Computed values

Calculations on Ag1 Au3 Sn3 in Cm (+0.5% biaxial strain in the (100) plane) with SevenNet-l3i5 (machine-learned potential) yield a volume of 23 Å³ per atom.
With WC, we obtain for Na3ScF6 in Fm-3m a volume of 15 Å³ per atom. In experiments on Na3ScF6 (P21/c), the volume is 13.20 Å³/atom (diffraction).
With r2SCAN meta-GGA, we obtain for Cl1 Cs2 I3 Mg1 in Immm a volume of 42 Å³ per atom.
With HSE03, we obtain for Hf3Ge2 in P4/mbm (at 5 GPa) a volume of 18 Å³ per atom.
Calculations on Al3 Ga1 In6 P10 in Pm (-3% biaxial strain in the (100) plane) with r2SCAN meta-GGA yield a volume of 23 Å³ per atom.
With DFT-LDA, we obtain for Ag1 As1 Sr1 in P6̄m2 a volume of 24 Å³ per atom. In the lab, Ag1 As1 Sr1 (P63/mmc) shows a volume of 24.55 Å³/atom (diffraction).
With MS2, we obtain for NiAs-type ScTe in P63/mmc (-2.4% uniaxial strain along [11-20]) a volume of 25 Å³ per atom.
Calculations on ZnAs₂ (zinc diarsenide) in I4₁22 with r2SCAN meta-GGA yield a volume of 21 Å³ per atom. Measurements on ZnAs2 (P21/c) find a volume of 23.29 Å³/atom (diffraction).
With rSCAN, we obtain for Ir1 O4 Ru1 in Cmmm (+3% uniaxial strain along [010]) a volume of 11 Å³ per atom.
Calculations on Pt1 Sr3 in P6₃22 with MACE-MPA-0 (machine-learned potential) yield a volume of 43 Å³ per atom.
With PET-OMat-S (machine-learned potential), we obtain for C1 Ru1 Y2 Zn1 in P4/mmm a volume of 19 Å³ per atom.
With GGA-PBEsol, we obtain for Ga2 Lu3 Mg3 Ni1 in P6̄2m a volume of 20 Å³ per atom.
With PET-OMAD-S (machine-learned potential), we obtain for scheelite-type barium tungstate in I4₁/a a volume of 17 Å³ per atom.
With AM05, we obtain for Hg2Sn2STe3 in Pmmm a volume of 27 Å³ per atom.
With PET-OMat-S (machine-learned potential), we obtain for Gd2 In1 Pd6 in P3̄m1 (-1.5% uniaxial strain along [0001]) a volume of 19 Å³ per atom.
With GGA-PBE, we obtain for Co5 Fe5 Sm1 V2 in Imm2 a volume of 13 Å³ per atom.